We ran MACE-MPA-0 (machine-learned potential) on ZrGeO4 [I41/a] and found that its formation energy is -2.69 eV/atom.

We ran r2SCAN on AlGa4NP4 [Cm] and found that its average electron effective mass is 0.15 m₀.

When Ge4Si4Ti3Zr [C222] is calculated with PET-OMat-S (machine-learned potential), the aggregate shear-wave velocity V_S is 3.917 km/s and the Θ_D (elastic) is 513.5 K.

We ran PBEsol on MoSi2-type FeAl2 [I4/mmm] and found that its cell length a is 2.971 Å and its lattice parameter c is 8.475 Å. As measured, FeAl2 (I4/mmm) has a = 3.031, c = 8.496 Å (powder XRD).

We ran r2SCAN on an ordered Ge0.5Si0.5O2(001) slab [C2] (19.0 Å slab) and found that its mean nearest-neighbour (NN) spacing is 1.644 Å, its slab thickness between the outermost nuclei is 18.41 Å and its minimum nearest-neighbour distance is 1.609 Å.

We ran PBEsol on Ni on the Ir site (Ni_Ir) in BeCuIrLi [F-43m] (12.5% Ni doping) (remark: doubtful) and found that its mean density of states in a window of roughly ±0.4 eV centred on E_F is 0.248 states/eV per atom.

When SnCSi6 [R3m] is calculated with PBEsol+SOC, the mean density of states in a window of roughly ±0.2 eV centred on E_F is 0.107 states/eV per atom.

When the (10-10) surface of TaAl [R-3m] (4.2 Å film) is calculated with PBE, the mean nearest-neighbour (NN) spacing is 2.700 Å, the slab thickness between the outermost nuclei is 2.514 Å and the minimum nearest-neighbour distance is 2.612 Å.

We ran HSE06 on a (001) surface slab of InN3Sc2 (slab thickness ca. 10 Å, Miller indices {110} in the underlying cubic lattice, Al substitution at the outermost Sc positions) and found that its ionization energy is 5.46 eV.

When Si on the Sb site (Si_Sb) (next to 3 Se and 3 Te) in Sb2SeTe2 [R3m] (1/14 substitution) is calculated with PBE+D3(BJ) (remark: doubtful), the substitution energy is 0.72 eV.

We ran PBEsol on the (11-20) surface of WRu [R-3m] (5.5 Å film) and found that its workfunction is 4.48 eV.

We ran r2SCAN on GeHfN4Si [Cc] and found that its calculated band gap E_g is 1.94 eV.

We ran HSEsol on 2H-Te2W and found that its calculated direct gap E_g,dir is 1.457 eV.

When ilmenite-type CdO3Sn is calculated with r2SCAN (remark: doubtful), the hole effective mass (harmonic mean over directions) is 2.680 m₀.

We ran PBE on a N5Ta4(001) slab [I4/m] (8.6 Å slab) and found that its workfunction is 3.08 eV.

We ran TPSS on a (001) surface slab of NSc (around 9 angstroms thick, outermost scandium swapped out for indium) and found that its ionization energy is 3.87 eV.

We ran LDA on a Ga2Zr3(100) slab [P4/mbm] (7.3 Å slab) and found that its workfunction is 3.96 eV.

We ran PET-OMAD-S (machine-learned potential) on CN3Nb2Ti2 [I4/mmm] and found that its formation energy is -1.39 eV/atom.

We ran PBE on a (100) surface slab of Al2Cd (slab thickness ca. 9 Å, Miller indices {110} in the underlying cubic lattice, Ge substitution at the outermost Cd positions) and found that its calculated band gap E_g is 0.00 eV.

We ran PBEsol on the (001) surface of Ag2CO3 [P21/m] (4.9 Å film) and found that its calculated band gap E_g is 1.49 eV. Experimentally, bulk Ag2CO3 (monoclinic, P21/m) has a band gap of 2.5 eV.

We ran PBE on a two-dimensional crystal of ordered NbS0.5Te1.5 and found that its mean density of states in a window of roughly ±0.4 eV centred on E_F is 0.684 states/eV per atom.

When a neutral Ge-site vacancy (V_Ge) in β-Ge3N4 [P63/m] (28-site supercell) is calculated with PBE, the mean outward relaxation of the nearest neighbours around the defect is 0.024 Å and the largest displacement magnitude among host-lattice atoms is 0.368 Å.

We ran PBE on a Si2VY(110) slab [Pmc21] (9.2 Å slab) and found that its workfunction is 3.92 eV.

We ran PBE on N2NbZr [P-6m2] and found that its cell length a is 3.070 Å, its lattice parameter c is 5.572 Å, its volumetric mass density is 7.748 g/cm^3, its mean nearest-neighbour (NN) spacing is 2.236 Å and its minimum nearest-neighbour distance is 2.217 Å.

When a two-dimensional crystal of SSeSi [P3m1] (layer number N = 1) is calculated with LDA, the calculated direct gap E_g,dir is 1.314 eV.

We ran HSE06@PBE on O2SZn3 [Imm2] and found that its calculated direct gap E_g,dir is 1.630 eV.

We ran AM05 on C substituting for N in AlBNP [Pmm2] (25% C) and found that its mean density of states in a window of roughly ±0.4 eV centred on E_F is 0.136 states/eV per atom.

When a Cr2NaS4(110) slab [P2/m] (9.0 Å slab) is calculated with PBE, the surface energy σ is 0.41 J/m^2.

When In on the Cd site (In_Cd) in CdPb3Te4 [R-3m] (1/4 substitution) is calculated with RPBE (remark: doubtful: it includes the strain energy of another functional's geometry), the substitution energy is 0.22 eV.

When a FeRbS2(001) slab [C2/c] (7.2 Å slab) is calculated with r2SCAN (remark: doubtful), the workfunction is 4.26 eV.

When Fe on the Cr site (Fe_Cr) in C2CrTi [R-3m] (1/7 substitution) is calculated with r2SCAN (remark: doubtful), the substitution energy is -0.52 eV.

When the (001) surface of MnGe [P213] (7.1 Å film) is calculated with PBE, the workfunction is 4.33 eV.